Simulation summary

With Boltzmann equation in r²SCAN, we obtain for RhTiSbO6 [P312] an off-diagonal fraction κOD/κL at room temperature (BTE, r2SCAN) of 0.73 %, a highest-to-lowest directional ratio of lattice thermal conductivity κl at room temperature obtained by solving the BTE with r2SCAN force constants of 1.40, a worst-direction phonon thermal conductivity kph at room temperature (Boltzmann transport, r2SCAN) of 25.08 W/m-K, an average phonon broadening relative to mode frequency at room temperature from the BTE with the r2SCAN functional of 0.82 % and an average κL (r2SCAN, 300 K) of 28.42 W/m-K.
With Boltzmann equation in r²SCAN+rVV10, we obtain for BiScTe3 [R3m] an off-diagonal fraction κOD/κL at room temperature (BTE, r2SCAN) of 2.15 %, a highest-to-lowest directional ratio of lattice thermal conductivity κl at room temperature obtained by solving the BTE with r2SCAN force constants of 3.11, a worst-direction phonon thermal conductivity kph at room temperature (Boltzmann transport, r2SCAN) of 0.97 W/m-K, an average phonon broadening relative to mode frequency at room temperature from the BTE with the r2SCAN functional of 1.80 % and a mean κ_lat at room temperature obtained by solving the phonon Boltzmann equation with r2SCAN force constants of 2.34 W/m-K.
With Boltzmann equation in r²SCAN+rVV10, we obtain for Bi4MgTe7 [P-3m1] an off-diagonal fraction κOD/κL at room temperature (BTE, r2SCAN) of 8.75 %, a highest-to-lowest directional ratio of lattice thermal conductivity κl at room temperature obtained by solving the BTE with r2SCAN force constants of 3.66, a worst-direction phonon thermal conductivity kph at room temperature (Boltzmann transport, r2SCAN) of 0.49 W/m-K, an average phonon broadening relative to mode frequency at room temperature from the BTE with the r2SCAN functional of 2.95 % and a mean κ_lat at room temperature obtained by solving the phonon Boltzmann equation with r2SCAN force constants of 1.37 W/m-K.
With Boltzmann equation in r²SCAN+rVV10, we obtain for Cu2ZnSnTe2Se2 [C2] an off-diagonal fraction κOD/κL at room temperature (BTE, r2SCAN) of 1.49 % and an average frequency-normalised phonon broadening at room temperature from r2SCAN including dispersion interactions of 1.9 %.
Calculations on wurtz-stannite Cu2ZnSiS4 with Boltzmann equation in r²SCAN yield an off-diagonal fraction κOD/κL at room temperature (BTE, r2SCAN) of 2.09 %, a highest-to-lowest directional ratio of lattice thermal conductivity κl at room temperature obtained by solving the BTE with r2SCAN force constants of 1.32, a worst-direction phonon thermal conductivity kph at room temperature (Boltzmann transport, r2SCAN) of 6.52 W/m-K, an average phonon broadening relative to mode frequency at room temperature from the BTE with the r2SCAN functional of 2.32 % and an average κL (r2SCAN, 300 K) of 7.57 W/m-K.
With Boltzmann equation in r²SCAN, we obtain for CdInSbTe [R3m] an off-diagonal fraction κOD/κL at room temperature (BTE, r2SCAN) of 0.86 %, a highest-to-lowest directional ratio of lattice thermal conductivity κl at room temperature obtained by solving the BTE with r2SCAN force constants of 1.05, a lattice thermal conductivity along the least conductive direction at room temperature (r2SCAN) of 5.80 W/m-K, an average phonon broadening relative to mode frequency at room temperature from the BTE with the r2SCAN functional of 1.59 % and a mean κ_lat at room temperature obtained by solving the phonon Boltzmann equation with r2SCAN force constants of 5.98 W/m-K.
With Boltzmann equation in r²SCAN, we obtain for ilmenite-type ZnSnO3 [R-3] an off-diagonal fraction κOD/κL at room temperature (BTE, r2SCAN) of 4.72 %, a κ_lat anisotropy (most conductive over least conductive direction) at room temperature in r2SCAN with a dispersion correction of 1.28, a minimum over directions of the lattice thermal conductivity (LTC) at room temperature using r²SCAN with a dispersion correction of 5.94 W/m-K, an average frequency-normalised phonon broadening at room temperature from r2SCAN including dispersion interactions of 2.28 % and a r2SCAN orientation-averaged lattice thermal conductivity κ_lat at room temperature (dispersion included for layered and chain crystals) of 7.06 W/m-K.
With Boltzmann equation in r²SCAN+rVV10, we obtain for 2H-LiNbSe2 [P63/mmc] an off-diagonal fraction κOD/κL at room temperature (BTE, r2SCAN) of 0.96 %, a highest-to-lowest directional ratio of lattice thermal conductivity κl at room temperature obtained by solving the BTE with r2SCAN force constants of 4.72, a worst-direction phonon thermal conductivity kph at room temperature (Boltzmann transport, r2SCAN) of 2.86 W/m-K, an average phonon broadening relative to mode frequency at room temperature from the BTE with the r2SCAN functional of 1.83 % and a mean κ_lat at room temperature obtained by solving the phonon Boltzmann equation with r2SCAN force constants of 9.96 W/m-K.
Calculations on rhombohedral Al4C3 with Boltzmann equation in r²SCAN+rVV10 yield an off-diagonal fraction κOD/κL at room temperature (BTE, r2SCAN) of 1.00 %, a highest-to-lowest directional ratio of lattice thermal conductivity κl at room temperature obtained by solving the BTE with r2SCAN force constants of 1.02, a worst-direction phonon thermal conductivity kph at room temperature (Boltzmann transport, r2SCAN) of 28.79 W/m-K, an average phonon broadening relative to mode frequency at room temperature from the BTE with the r2SCAN functional of 1.20 % and an isotropically averaged lattice contribution to the thermal conductivity at room temperature (vdW-corrected r2SCAN) of 29.26 W/m-K.
Calculations on RaY2F8 [C2/m] with Boltzmann equation in r²SCAN yield an off-diagonal fraction κOD/κL at room temperature (BTE, r2SCAN) of 13.00 %, a highest-to-lowest directional ratio of lattice thermal conductivity κl at room temperature obtained by solving the BTE with r2SCAN force constants of 1.40, a worst-direction phonon thermal conductivity kph at room temperature (Boltzmann transport, r2SCAN) of 2.45 W/m-K, an average phonon broadening relative to mode frequency at room temperature from the BTE with the r2SCAN functional of 3.10 % and an average κL (r2SCAN, 300 K) of 2.89 W/m-K.
Calculations on La4O4Se3 [Amm2] with Boltzmann equation in r²SCAN yield an off-diagonal fraction κOD/κL at room temperature (BTE, r2SCAN) of 4.76 %, a highest-to-lowest directional ratio of lattice thermal conductivity κl at room temperature obtained by solving the BTE with r2SCAN force constants of 2.10, a worst-direction phonon thermal conductivity kph at room temperature (Boltzmann transport, r2SCAN) of 2.75 W/m-K, a r2SCAN average phonon linewidth-to-frequency ratio at room temperature of 1.8 % and an average κL (r2SCAN, 300 K) of 4.36 W/m-K.
With Boltzmann equation in r²SCAN, we obtain for ZnBeSe2 [I-42d] an off-diagonal fraction κOD/κL at room temperature (BTE, r2SCAN) of 0.98 %, a highest-to-lowest directional ratio of lattice thermal conductivity κl at room temperature obtained by solving the BTE with r2SCAN force constants of 1.02, a worst-direction phonon thermal conductivity kph at room temperature (Boltzmann transport, r2SCAN) of 17.70 W/m-K, an average phonon broadening relative to mode frequency at room temperature from the BTE with the r2SCAN functional of 0.55 % and an average κL (r2SCAN, 300 K) of 17.8 W/m-K.
Calculations on PrGa3(BO3)4 [R32] with Boltzmann equation in r²SCAN yield an off-diagonal fraction κOD/κL at room temperature (BTE, r2SCAN) of 9.84 %, a highest-to-lowest directional ratio of lattice thermal conductivity κl at room temperature obtained by solving the BTE with r2SCAN force constants of 1.10, a worst-direction phonon thermal conductivity kph at room temperature (Boltzmann transport, r2SCAN) of 4.82 W/m-K, an average phonon broadening relative to mode frequency at room temperature from the BTE with the r2SCAN functional of 1.74 % and an average κL (r2SCAN, 300 K) of 5 W/m-K.
Calculations on Bi2Ge3O9 [P63/m] with Boltzmann equation in r²SCAN yield an off-diagonal fraction κOD/κL at room temperature (BTE, r2SCAN) of 34.98 %, a highest-to-lowest directional ratio of lattice thermal conductivity κl at room temperature obtained by solving the BTE with r2SCAN force constants of 1.06, a worst-direction phonon thermal conductivity kph at room temperature (Boltzmann transport, r2SCAN) of 0.94 W/m-K, an average phonon broadening relative to mode frequency at room temperature from the BTE with the r2SCAN functional of 6.63 % and a mean κ_lat at room temperature obtained by solving the phonon Boltzmann equation with r2SCAN force constants of 0.97 W/m-K.
Calculations on chalcopyrite AgGaTe2 with Boltzmann equation in r²SCAN+rVV10 yield an off-diagonal fraction κOD/κL at room temperature (BTE, r2SCAN) of 5.75 %, a κ_lat anisotropy (most conductive over least conductive direction) at room temperature in r2SCAN with a dispersion correction of 1.04, a minimum over directions of the lattice thermal conductivity (LTC) at room temperature using r²SCAN with a dispersion correction of 1.53 W/m-K, an average frequency-normalised phonon broadening at room temperature from r2SCAN including dispersion interactions of 3.3 % and a mean κ_lat at room temperature obtained by solving the phonon Boltzmann equation with r2SCAN force constants of 1.57 W/m-K. Measurements on it find a thermal conductivity of 1.7 W/(m K) (polycrystal, 300 K).
Calculations on CsPd2O3 [R-3m] with Boltzmann equation in r²SCAN yield an off-diagonal fraction κOD/κL at room temperature (BTE, r2SCAN) of 3.93 %, a highest-to-lowest directional ratio of lattice thermal conductivity κl at room temperature obtained by solving the BTE with r2SCAN force constants of 4.63, a worst-direction phonon thermal conductivity kph at room temperature (Boltzmann transport, r2SCAN) of 1.87 W/m-K, an average phonon broadening relative to mode frequency at room temperature from the BTE with the r2SCAN functional of 1.17 %, a mean κ_lat at room temperature obtained by solving the phonon Boltzmann equation with r2SCAN force constants of 6.39 W/m-K and an average lattice thermal conductivity at room temperature for a grain size of 20 nm (r2SCAN) of 3.24 W/m-K.